{"formula": "Ga3SbN4", "sg": "Amm2", "xc": "GGA-PBEsol", "mass per unit volume [g cm⁻³]": 6.294, "average nearest-neighbor distance [angstrom]": 1.982, "a-axis lattice constant [angstrom]": 3.180, "b-axis lattice constant [angstrom]": 6.963, "c-axis lattice parameter [angstrom]": 9.221, "⟨d⟩ from the Sb site to its 4 NNs [angstrom]": 2.205}
{"formula": "Bi4Pb7Se13", "sg": "C2/m, #12", "case": "-1% [100] uniaxial strain", "xc": "r2SCAN+rVV10", "m_e* [m₀]": 0.16}
{"formula": "sodium peroxide", "sg": "Immm, #71", "case": "-1.2% isotropic strain within the (010) plane", "xc": "GGA-PBE", "d_max from O to its first coordination shell [angstrom]": 1.541, "strain component in the direction normal to (010) [%]": 0.734}
{"formula": "CuLa2S6Zr", "sg": "Fm-3m, #225", "xc": "SevenNet-0 (machine-learned potential)", "ΔH_f [eV per atom]": -1.3}
{"formula": "scandium aluminate", "sg": "R32, #155", "case": "+0.5% [0001] uniaxial strain", "xc": "PET-OMAD-S (machine-learned potential)", "average volume per atom [Å3/atom]": 10, "experimental value": "unstrained ScAlO3 (Pnma): volume = 9.30 Å³/atom (293 K, diffraction)"}
{"formula": "BiSbSe2Te", "sg": "R3m, #160", "xc": "PET-OMAD-S+D3(BJ) (machine-learned potential)", "Hill-averaged shear modulus G_H [GPa]": 23.39, "VRH Young's modulus [GPa]": 60.31, "second-order elastic constant C11 [GPa]": 81.48, "second-order elastic constant C12 [GPa]": 27.04, "second-order elastic constant C13 [GPa]": 37.45, "second-order elastic constant C33 [GPa]": 63.43}
{"formula": "Cl12GaK4Ta", "sg": "R-3m, #166", "xc": "GGA-PBEsol", "calculated VBM–CBM gap [eV]": 1.4}
{"formula": "AuSn2", "sg": "Fm-3m, #225", "case": "with the lattice vectors of AuGa2", "xc": "GGA-PBEsol", "N(E) within ~0.2 eV of E_F [states/eV per atom]": 0.405}
{"formula": "Ba2O9SrTi3", "sg": "Pm, #6", "case": "ε_biax = +2.4% in the (001) plane, all other strains zero", "xc": "GGA-PBEsol", "m_e* [m₀]": 0.73}
{"formula": "CdNa2O4Pb", "sg": "I-4m2, #119", "case": "external pressure of 3 GPa", "xc": "GLLB-SC", "calculated VBM–CBM gap [eV]": 1.6}
{"formula": "BaO2Zr", "sg": "R3m, #160", "case": "-2% [0001] uniaxial strain", "xc": "GGA-PBE", "a-axis lattice constant [angstrom]": 3.756, "c-axis lattice parameter [angstrom]": 20.33, "mass per unit volume [g cm⁻³]": 5.227, "average nearest-neighbor distance [angstrom]": 2.180, "distance from barium to the closest atom in its first coordination shell [angstrom]": 2.627, "d_max from Ba to its first coordination shell [angstrom]": 2.627}
{"formula": "C5Nb3Ta2", "sg": "Immm, #71", "case": "-0.75% [100] uniaxial strain", "xc": "PET-OMAD-S (machine-learned potential)", "energy difference ΔE with respect to the unstrained lattice [meV per atom]": 0.578, "axial stress under uniaxial loading (tensile positive) [GPa]": -2.288}
{"formula": "B35 iron germanide", "case": "opposite spins on successive (0001) layers", "xc": "GGA-PBEsol", "N(E) within ~0.4 eV of E_F [states/eV per atom]": 0.772, "maximum local spin moment [μB]": 1.385, "relative energy vs. the run started from ferromagnetic order [meV per Fe atom]": -9.63, "experimental value": "FeGe (P6/mmm): ordered moment = 1.6 μB (single crystal, for Fe, 4.2 K, single-crystal neutron diffraction)"}
{"formula": "HgMg3", "sg": "Pm-3m, #221", "case": "with the lattice vectors of Mg3In", "xc": "GGA-PBE", "N(E) within ~0.2 eV of E_F [states/eV per atom]": 0.413, "Hill-averaged shear modulus G_H [GPa]": 15.01, "VRH Young's modulus [GPa]": 38.92, "second-order elastic constant C11 [GPa]": 50.07, "second-order elastic constant C12 [GPa]": 22.77, "second-order elastic constant C44 [GPa]": 15.99}
{"formula": "AsCe2N", "sg": "P3m1, #156", "xc": "PET-OMat-S (machine-learned potential)", "average volume per atom [Å3/atom]": 26}
{"formula": "gadolinium scandate", "sg": "P3m1, #156", "xc": "GGA-PBEsol", "average volume per atom [Å3/atom]": 12, "experimental value": "GdScO3 (Pnma): volume = 12.47 Å³/atom (diffraction)"}